Simulation summary

- Y$_{3}$Pd$_{15}$Bi$_{2}$ (P4/mmm): r2SCAN B$_{0}$ 140 GPa
- Sm2O3 (Ia-3): PBEsol B$_{0}$ 141 GPa; vs experimental value: bulk modulus = 116 GPa (powder, equation of state)
- Si$_{13}$Se$_{2}$ (P-4m2): r²SCAN+rVV10 B$_{0}$ 54 GPa
- ZrRu$_{3}$C (Pm-3m): r2SCAN B$_{0}$ 277 GPa
- ordered PtSn$_{0.25}$Si$_{0.75}$ (P2$_{1}$): r2SCAN B$_{0}$ 145 GPa
- ordered Hf$_{0.5}$Ti$_{2.5}$C$_{2}$ (C2/m): r2SCAN B$_{0}$ 180 GPa
- AgSbO$_{3}$ (Fd-3m): r2SCAN B$_{0}$ 149 GPa
- LiMgInTe$_{3}$ (Cc): r2SCAN B$_{0}$ 28 GPa